Task: estimate the r²SCAN result for Sr2MnGe2O6N [P-421m, No. 113].
Answer: crystallographic density Dx 4.44 g/cm³, decomposition energy ΔEd (compound minus competing phases) 64 meV per atom and atomisation energy per atom 5.17 eV atom⁻¹

Q: What does r²SCAN+U give for Li4CrCl6F [F-43m]?
A: The computed energy band gap is 2.74 eV.

Task: estimate the r²SCAN+U result for Hg2FeWO6 [P1, No. 1].
Answer: maximum on-site magnetic moment 3.95 μ_B, μ0M 0.00 T and FM stabilisation energy against the most favourable competing order -8 meV per magnetic atom

Q: What does r²SCAN+U give for CsMoO(P2O7) [P21/c, No. 14]?
A: The average volume per atom is 15.4 Å3/atom.
When it is measured, the volume is 15.10 Å³/atom (diffraction).

Q: What does r²SCAN give for GdAuAl [P-62m, No. 189]?
A: The crystallographic density Dx is 9.97 g/cm³, the decomposition energy ΔEd (compound minus competing phases) is -34 meV per atom, the atomisation energy per atom is 4.50 eV atom⁻¹ and the electronic DOS g(EF) is 0.40 per eV per atom.

Q: What does r²SCAN+U give for Mn7CrO12 [C2/c, No. 15] (remark: the magnetic order is undecided)?
A: The maximum on-site magnetic moment is 3.44 μ_B, the μ0M is 1.72 T and the FM stabilisation energy against the most favourable competing order is 1 meV per magnetic atom.

Task: estimate the HSEsol result for K2Li3InTe4 [Ibam].
Answer: E_form -1.05 eV atom⁻¹

Task: estimate the r²SCAN result for NaCo2Te2 [I4/mmm, No. 139].
Answer: average volume per atom 23.0 Å3/atom

Task: estimate the r²SCAN+rVV10 result for Cs2AuSbCl6 [Fm-3m, No. 225].
Answer: incompressibility 35 GPa

Q: What does r²SCAN give for NbW8Mn [R3m, No. 160]?
A: The maximum on-site magnetic moment is 3.10 μ_B, the μ0M is 0.00 T, the abs(P(EF)) is 0.0 % and the FM stabilisation energy against the most favourable competing order is -19 meV per magnetic atom.

Task: estimate the r²SCAN+rVV10 result for LiBO2 [Pna21, No. 33].
Answer: E_form -2.60 eV atom⁻¹
Measurements on LiBO2 (P21/c) find a formation enthalpy of -243.4 kcal/mol (298 K, solution calorimetry).

Q: What does r²SCAN+rVV10 give for CsVCl3 [P63/mmc, No. 194]?
A: The E_form is -2.10 eV atom⁻¹.

Task: estimate the r²SCAN+U result for Rb3NiCl5 [C2/m, No. 12].
Answer: E_form -1.79 eV atom⁻¹

Task: estimate the G₀W₀@r²SCAN result for ScHS2 [Cmc21, No. 36].
Answer: offset of the lowest direct bandgap above the fundamental bandgap in one-shot GW before excitonic corrections 0.56 eV

Task: estimate the PBEsol+DMFT at 600 K, paramagnetic result for Ba2Y2Mn4O11 [Cmmm].
Answer: largest equal-time local moment along one axis in DMFT 3.95 μ_B, largest long-lived local moment of the paramagnet along a single axis from dynamical mean-field theory 3.9 μ_B and paramagnetic DFT+DMFT gap 1.2 eV

Q: What does PBE give for CaMnSi [P4/nmm, No. 129]?
A: The average volume per atom is 20.1 Å3/atom.
In experiments on CaMnSi (P4/nmm), the volume is 20.81 Å³/atom (diffraction).